First-principles data

According to PBE+D3(BJ), SrZrO2I2 in P4mm, #99 has a volume of 23.1 Å³/atom.
At the PBE level, anatase titanium(IV) oxide in I41/amd, #141 shows a volume of 11.7 Å³/atom. In experiments on it, the volume is 11.17 Å³/atom (diffraction).
At the LDA level, Hf5NbN6 in P-3m1, #164 shows a volume of 11.0 Å³/atom.
According to SevenNet-l3i5 (machine-learned potential), TiVN2 in Pmm2 has a volume of 9.2 Å³/atom.
According to LDA, ordered Sn0.5Ge0.5Se in Pmc21, #26 (-0.5% biaxial strain parallel to (001)) has a volume of 23.6 Å³/atom.
According to PBE, Li2TaNbO6 in Pmm2, #25 has a volume of 12.7 Å³/atom.
At the PET-MAD-S 1.6 (machine-learned potential) level, SnGe3Si2N8 in C2 shows a volume of 11.2 Å³/atom.
According to PBE, elemental selenium (Se) in C2/m, #12 (at 1.5 GPa) has a volume of 22.5 Å³/atom. As measured, Se (P21/c) at ambient pressure has a volume of 30.28 Å³/atom (diffraction).
According to GFN1-xTB (tight binding), gallium monophosphide (GaP) in P63/mmc, #194 (remark: doubtful: it relaxed to a cell whose proportions differ from the given one's by over 8%) has a volume of 30.7 Å³/atom. In the lab, GaP (F-43m) shows a volume of 20.24 Å³/atom (diffraction).
At the PBE level, AlB2-type scandium diboride in P6/mmm, #191 shows a volume of 10.1 Å³/atom. Experimentally, it has a volume of 10.08 Å³/atom (diffraction).
According to MACE-MPA-0 (machine-learned potential), Mg3Al in Pm-3m, #221 has a volume of 21.0 Å³/atom.
According to PBEsol, ordered CoGe0.5Si0.5 in P21, #4 (+1% biaxial strain parallel to (001)) has a volume of 11.4 Å³/atom.
According to PBEsol, AgAu4Pd in P-6m2 (at 6 GPa) has a volume of 16.4 Å³/atom.
At the Stillinger-Weber (force field) level, ordered HgS0.5Se0.5 in P3m1, #156 shows a volume of 26.6 Å³/atom.
At the LDA level, nickel monosilicide (NiSi) in F-43m, #216 (at 12 GPa) shows a volume of 14.7 Å³/atom. Experimentally, NiSi (Pnma) at ambient pressure has a volume of 12.15 Å³/atom (diffraction).
According to PBEsol, CoPdNi2Si8 in Cm, #8 has a volume of 13.5 Å³/atom.
At the GFN1-xTB (tight binding) level, Zr2Se3S in Cm (remark: doubtful: it relaxed to a cell whose proportions differ from the given one's by over 8%) shows a volume of 23.8 Å³/atom.
According to PBE, face-centered cubic aluminium has a volume of 16.4 Å³/atom. As measured, it has a volume of 16.41 Å³/atom (diffraction).
At the r²SCAN+rVV10 level, In2Al2P3Sb in Pm, #6 shows a volume of 24.9 Å³/atom.
At the LDA level, GaBN2 in P-62m, #189 shows a volume of 10.9 Å³/atom.
According to PBEsol, HfTaSi2 in R-3m (-2% uniaxial strain along [11-20]) has a volume of 17.5 Å³/atom.
At the PBEsol level, CaMg2Bi2 in P-3m1 (+3% uniaxial strain along [0001]) shows a volume of 30.0 Å³/atom. When unstrained CaMg2Bi2 (P-3m1) is measured, the volume is 29.57 Å³/atom (173 K, diffraction).
According to PBE+U, Ca2GdPt3As3 in I41md, #109 has a volume of 21.8 Å³/atom.
At the PBE level, Fe2Co2MnNi in P4/mmm, #123 shows a volume of 11.7 Å³/atom.
At the PET-OMat-S (machine-learned potential) level, ordered InP0.2As0.8 in Cm, #8 (-1.5% biaxial strain parallel to (001)) shows a volume of 28.5 Å³/atom.
At the rev-vdW-DF2 level, Ni2PAsSe6 in Cm, #8 shows a volume of 20.9 Å³/atom.
At the PBE level, NbW2Mo2 in Fmm2, #42 (-0.75% biaxial strain parallel to (001)) shows a volume of 16.2 Å³/atom.
According to SevenNet-l3i5 (machine-learned potential), Ni3Zn3GaSb in Amm2, #38 has a volume of 14.1 Å³/atom.
At the PET-OMat-S (machine-learned potential) level, W4VN5 in I4/m, #87 (at 3 GPa) shows a volume of 10.0 Å³/atom.
At the LDA level, WMoS2Se2 in P-6m2 (-1% uniaxial strain along [1-100]) shows a volume of 18.0 Å³/atom.
At the PBE+D3(BJ)-ATM level, Cu3NbSe3S in R3m, #160 shows a volume of 21.4 Å³/atom.
At the SevenNet-l3i5 (machine-learned potential) level, ordered Zr0.25Ti0.75Si in Pm, #6 shows a volume of 15.7 Å³/atom.